Calculated properties

1. GaSbCl6 (P21/c): r2SCAN+rVV10 bulk modulus divided by modulus of rigidity 1.93, P-wave velocity VP 2.48 km s⁻¹, transverse acoustic velocity 1.37 km s⁻¹, average acoustic velocity 1.53 km s⁻¹, θD 149 K, κ_min 0.31 W/m-K
2. Y4MgGe4 (Pnma): r2SCAN Vzz at the Mg nucleus -0.97 ×10²¹ V/m², (Vxx − Vyy)/Vzz at the Mg site 0.96, absolute value of the nuclear quadrupole coupling constant of magnesium 4.65 MHz, maximum magnesium nuclear quadrupole resonance (NQR) frequency 1.24 MHz
3. La2IrCuGe4 (Amm2): r2SCAN ε2^inter(0.5 eV) 60, ε2^inter(0.75 eV) 53, ε2^inter(1 eV) 34, ε2^inter(1.25 eV) 25, ε2^inter(1.5 eV) 23, ε2^inter(2 eV) 15
4. trigonal K3Li2AlF9 (P-3m1): r2SCAN magnetisation μ0M 0.065 T, P(EF) -100 %
5. triclinic C11H6AgNO4 (P-1): r2SCAN+rVV10 N 2p PDOS per atom integrated over occupied states 3.4, nitrogen 2p band centre (filled states only, valence band top at zero) -4.42 eV, H 1s PDOS per atom integrated over occupied states 0.6, hydrogen 1s band centre (filled states only, valence band top at zero) -6.14 eV
6. rhombohedral AgInSe2 (R3m): r2SCAN+rVV10 ε2^inter(0.5 eV) 4.7, ε2^inter(0.75 eV) 3.1, ε2^inter(1 eV) 2.1, ε2^inter(1.25 eV) 2.0, ε2^inter(1.5 eV) 2.2, ε2^inter(2 eV) 4.0
7. rhombohedral Li4Pt3Si (R32): r2SCAN ε2^inter(3 eV) 12, ε2^inter(5 eV) 5.4
8. cubic Laves phase LuCo2: r2SCAN atomic volume 14.6 A^3/atom [expt.: volume 15.06 Å³/atom (diffraction)]
9. orthorhombic Mg6Au5Ge (Cmmm): r2SCAN lightness (L*) 94, a* value 0.00, yellowness (b*) 0.00, colour coordinate C* (CIELAB) 0.00
10. trigonal K3YAs2O6 (P-3m1): r2SCAN with spin–orbit coupling VB spin splitting 0.00 meV, spin-splitting coefficient αVB 0.00 eV Å, SOC-induced conduction-band spin splitting 0.00 meV, conduction-band spin-splitting constant α 0.00 eV Å
11. tetragonal BaMg2PtGe (I4mm): r2SCAN ε1 at 633 nm -1.6, dielectric loss factor ε″ at 633 nm wavelength 19
12. monoclinic IrAu2Sn4 (C2/m): r2SCAN elastic stiffness C11 176 GPa, elastic stiffness C12 56.3 GPa, elastic stiffness C13 64.1 GPa, elastic stiffness C22 127 GPa, elastic stiffness C23 89.1 GPa, elastic stiffness C33 127 GPa